Calculated properties

Ni2BaAs2 [C2/m] was studied in optB86b-vdW, where its V/N equals 20 Å^3/atom. YKF4 [P4/mmm] was studied in PET-MAD-S 1.6 (machine-learned potential), where its V/N equals 15 Å^3/atom. In the lab, YKF4 (P32) shows a volume of 16.39 Å³/atom (293 K, diffraction). Within DFT (r2SCAN), InAgCa2Te4 [I-42m] is found to have a V/N of 39 Å^3/atom. ZrHfSe2Te2 [C2/m] ((100) biaxial strain, ε = -2.4%) was studied in r2SCAN+D3(BJ), where its V/N equals 28 Å^3/atom. Within Stillinger-Weber (force field), CdHgZn2Se4 [Cm] (-2% uniaxial strain along [100]) is found to have a V/N of 25 Å^3/atom. Within DFT (r2SCAN), SnPtMg2 [P4/mmm] is found to have a V/N of 19 Å^3/atom. Within DFT (PBEsol), Ta2TiC2 [Immm] is found to have a V/N of 12 Å^3/atom. AlPdCaSi2 [I-4m2] ((100) biaxial strain, ε = +3.6%) was studied in SevenNet-l3i5 (machine-learned potential), where its V/N equals 18 Å^3/atom.